Simulation summary

[DFT-LDA] Ag2AlF5 in Immm: average electron effective mass = 0.54 m₀
[HSE] B2 RhGa in Pm-3m (remark: without LO-TO splitting): ω_max(Γ) = 189 cm⁻¹
[DFT-LDA] Ba2LaRuO6 in R-3 (remark: not the ground state): highest spin magnetic moment among all atomic sites = 1.841 μB; vs expt.: Ba2LaRuO6 (P-1): ordered moment 1.96 μB (powder, for Ru, neutron diffraction)
[r2SCAN+rVV10+SOC] Pt3TeS3Se2 in P3m1: enthalpy of formation = -0.4 eV per atom